Computed values

Task: estimate the PET-MAD-S 1.6+D3(BJ) (machine-learned potential) result for HgB2C8N8 [P-3m1, trigonal] (at 0.5 GPa).
Answer: volume 16.2 Å³/atom

Q: What does DFT-PBEsol give for Li2O [I41/amd, tetragonal]?
A: The formation energy is -1.57 eV/atom.
When Li2O (Fm-3m) is measured, the formation enthalpy is -596 kJ/mol (298 K).

Task: estimate the DFT (LDA) result for TiPtAl2 [P4/mmm].
Answer: density of states within about 0.2 eV of the Fermi level 0.366 states/eV per atom and mean Fermi velocity 3.890 10⁵ m/s

Task: estimate the GFN1-xTB (tight binding) result for AlB4P5 [R3m].
Answer: volume 13.7 Å³/atom

Task: estimate the DFT-PBEsol result for La4SeS3O4 [Cm, monoclinic] (at 2 GPa).
Answer: volume 18.8 Å³/atom

Task: estimate the DFT (r2SCAN) result for ordered InAs0.5Sb0.5 [Aem2, orthorhombic].
Answer: calculated band gap 0.00 eV
Experimentally, InAs0.5Sb0.5 (alloy, zinc blende, F-43m) has a band gap of 0.11 eV (film, 5 K, magneto-infrared transmission).

Task: estimate the DFT (r2SCAN) result for Au3POSe3 [Cm, monoclinic].
Answer: volume 24.7 Å³/atom

Task: estimate the DFT (r2SCAN) result for UCoP2 [P4/nmm, tetragonal] (+3% uniaxial strain along [001], other dimensions held).
Answer: density of states within about 0.2 eV of the Fermi level 0.663 states/eV per atom, spin polarisation near the Fermi level 59.40 % and largest spin moment on one atom 2.150 μB

Q: What does PBEsol+DMFT give for YV2Ru3 [P4/mmm, tetragonal]?
A: The largest lasting moment of a d shell in the paramagnet is 0.180 μB, the largest instantaneous moment of a d shell is 1.807 μB and the mass enhancement of the quasiparticles is 1.174.

Task: estimate the GFN1-xTB (tight binding) result for InN [F-43m] (+6.75% shear strain between [110] and [001]).
Answer: energy relative to the unstrained cell 8.703 meV/atom and shear stress 2.415 GPa

Task: estimate the DFT (r2SCAN) result for Ru7Rh [P-6m2, hexagonal].
Answer: lattice constant a 2.706 Å, lattice constant c 17.13 Å, density 12.39 g/cm³ and mean distance to the nearest neighbour 2.639 Å

Q: What does DFT (r2SCAN) give for FeI3 [R-3, rhombohedral]?
A: The magnetic moment is 1.25 μB/atom.

Q: What does DFT-PBEsol give for Mn2C [Pnnm, orthorhombic] (+1.6% uniaxial strain along [010], other dimensions held)?
A: The calculated band gap is 0.00 eV.

Task: estimate the PBEsol+SOC result for USb2 [P4/nmm, tetragonal].
Answer: density of states within about 0.4 eV of the Fermi level 1.638 states/eV per atom, largest spin moment on one atom 1.406 μB and largest orbital moment on one atom, in size 2.444 μB
In the lab, USb2 (P4/nmm) shows an ordered moment of 1.9 μB (single crystal, for U, elastic neutron scattering).

Task: estimate the hybrid DFT (HSE06) result for RuPt5 [C2/m] (at 16 GPa).
Answer: volume 14.1 Å³/atom

Q: What does rVV10 give for C8H10N2O6 [P1, triclinic] (at 3 GPa)?
A: The calculated smallest direct gap is 2.052 eV.

Task: estimate the DFT-PBEsol result for CdSnSTe [P1, triclinic].
Answer: volume 25.0 Å³/atom

Task: estimate the vdW-DF-cx result for SbH3 [Ama2, orthorhombic].
Answer: volume 18.4 Å³/atom

Q: What does hybrid DFT (HSE06) give for CaMg [Pm-3m, cubic]?
A: The volume is 31.8 Å³/atom.

Q: What does MACE-MPA-0 (machine-learned potential) give for La2YCu3O6 [C2/m, monoclinic]?
A: The formation energy is -2.48 eV/atom.

Q: What does DFT (r2SCAN) give for ordered K0.4Na0.6Br [C2/m, monoclinic]?
A: The mean distance from the K site to its 7 nearest neighbours is 3.381 Å.

Q: What does DFT (r2SCAN) give for YSc4AlN6 [P2/m, monoclinic] (remark: doubtful)?
A: The electron effective mass is 0.27 m_e.

Q: What does DFT (r2SCAN) give for V3GaC2 [P63/mmc, hexagonal]?
A: The density of states within about 0.4 eV of the Fermi level is 0.507 states/eV per atom.

Task: estimate the PBEsol+DMFT result for CuAl2-type FeGe2 (+1.5% shear strain between [110] and [001]).
Answer: largest lasting moment of a d shell in the paramagnet 0.790 μB, largest instantaneous moment of a d shell 1.828 μB and mass enhancement of the quasiparticles 2.245